When the (010) surface of MgCu2SiSe3Te [Cm] (4.1 Å film) is calculated with HISS, the theoretical band gap is 2.9 eV.
When the La-Y-Hf compound LaY3Hf3 [Amm2, no. 38] is calculated with hybrid DFT (HSE06), the theoretical band gap is 0.0 eV.
When a (101)-oriented surface of Au-Cu compound AuCu8 [I4/mmm, no. 139] (9.9 Å thin film) is calculated with hybrid DFT (HSE06), the theoretical band gap is 0.0 eV.
When ZnCuP2O7 [C2/c, no. 15] is calculated with BEEF-vdW, the theoretical band gap is 0.4 eV.
Experiment gives bulk AgInS2 (phase not stated) a band gap of 1.9 eV. We ran DFT (r2SCAN) on the (100) surface of AgInS2 [Pmn21] (4.1 Å film) and found that its theoretical band gap is 1.9 eV.
Experiment gives bulk TlAsS2 (lorandite, P21/c) a band gap of 2.25 eV (single crystal, polarized optical spectroscopy). When a nanosheet of TlAsS2 [P-1, no. 2] (N = 2 layers) is calculated with hybrid DFT (HSE06), the theoretical band gap is 2.0 eV.
When the Mg-Y-Rh compound MgYRh [Pnma, no. 62] is calculated with hybrid DFT (HSE06), the theoretical band gap is 0.0 eV.
We ran hybrid DFT (HSE06) on a (100) surface slab of Zr-Mo compound ZrMo4 (thickness ≈ 7 Å, indexed as {210} in the underlying cubic cell, W substituted for the outermost Mo) and found that its theoretical band gap is 0.0 eV.